Calculated properties

compound & symmetry & case & method & volume [Å³ per atom] & expt. \\
\hline
MnTe & P63/mmc & +2% biaxial strain in the (11-20) plane & MACE-MPA-0 (machine-learned potential) & 24.5 & unstrained MnTe (Fm-3m): volume 26.73 Å³/atom (diffraction) \\